First-principles data

rutile tin(IV) oxide by SevenNet-0+D3(BJ) (machine-learned potential) → mean atomic volume 12.4 Å^3/atom [observed: volume 11.92 Å³/atom (diffraction)]
HfZrCN in R3m, neutral N-on-C antisite, 28-atom cell, from the pure elements by PBEsol → formation enthalpy -2.00 eV
rhombohedral tetraaluminium tricarbide (112̄0), 5.0 Å film by BLYP → electron affinity χ 3.87 eV
Ag₄BrClI₂ in I4mm by vdW-DF-C09 → mean atomic volume 26.7 Å^3/atom
NbWMo₂Se₈ in Pmm2 by r2SCAN+D3(BJ) → unit-cell parameter a 3.343 Å, cell length b 12.90 Å, c-axis length 5.788 Å
Li₂F in P3̄m1, B on the F site, 1 in 9 by SevenNet-0 (machine-learned potential) → energy of substitution 7.27 eV
Tl₂ZnICl₃ in P2₁ by SCAN (remark: doubtful: it includes the strain energy of another functional's geometry) → enthalpy of mixing ΔH_mix from the P21 end members Tl₂ZnI₄ and Tl₂ZnCl₄ 16.39 meV per atom
LaFe₂Si₂ (100) in I4/mmm, 6.1 Å film by PBE (remark: doubtful) → mean nearest-neighbour distance 2.437 Å, film thickness measured between the outermost atomic centers 4.232 Å, minimum interatomic distance 2.219 Å